Computed values

GGA-PBEsol gives sulvanite-type Cu<sub>3</sub>TaTe<sub>4</sub> a low-frequency dielectric constant of 10.4.

GGA-PBEsol gives Cs<sub>2</sub>AgBiBr<sub>6</sub> [P4/mmm] (under uniaxial strain of +4.5% in the [100] direction) an energy difference ΔE with respect to the unstrained lattice of 8.567 meV/atom and a uniaxial stress (tension positive) of 1.716 GPa.

r²SCAN gives HfGe2SiO8 [P3m1] (remark: doubtful: it includes the strain energy of another functional's geometry) a ΔE<sub>f</sub> of -2.45 eV per atom.

GFN1-xTB (tight binding) predicts that FeSi-type CoSi (remark: without LO-TO splitting) has a highest phonon wavenumber at q = 0 (without LO–TO splitting) of 411 cm^-1. As measured, it has a highest zone-centre phonon of 420 cm⁻¹ (single crystal, infrared reflectivity).

PBE+D3(BJ) gives ordered GaSe<sub>0.75</sub>S<sub>0.25</sub> [P3m1] a cell volume per atom of 23.7 A^3/atom.

HSE06@PBE predicts that low clinoenstatite MgSiO<sub>3</sub> has a computed band-gap energy of 6.50 eV. Experimentally, MgSiO3 (enstatite, Pbca) has a band gap of 8.8 eV (300 K, normal-incidence specular reflectance).

HSE06@PBE gives AuSbTe<sub>2</sub>O<sub>8</sub> [P2] (fixed AuSbW<sub>2</sub>O<sub>8</sub> cell) (remark: doubtful: the step to a band edge, which was taken from another method's bands, may not hold here) a computed band-gap energy of 0.91 eV.

LDA predicts that HfTi3AlN3 [P-3m1] (+3.6% uniaxial strain along [0001]) has an energy difference ΔE with respect to the unstrained lattice of 14.03 meV/atom and a uniaxial stress (tension positive) of 11.01 GPa.

GGA-PBEsol predicts that SnSi5 [P3m1] (+1.2% shear strain between [0001] and [11-20]) has a min. optical phonon freq. at Γ (imag. as negative) of 65.11 cm^-1.

PET-OMAD-S (machine-learned potential) gives Hf4Zr3N7 [R-3m] (+1.5% shear strain between [0001] and [1-100]) an energy difference ΔE with respect to the unstrained lattice of 1.542 meV/atom and a shear stress component of 2.855 GPa.

GFN1-xTB (tight binding) predicts that ordered Ge<sub>0.75</sub>Sn<sub>0.25</sub> [P-3m1] (under biaxial strain of +1.6% in the (0001) plane) has a cell volume per atom of 26.8 A^3/atom.

GGA-PBE predicts that SrCdF<sub>4</sub> [R-3m] has a min. optical phonon freq. at Γ (imag. as negative) of 80.14 cm^-1.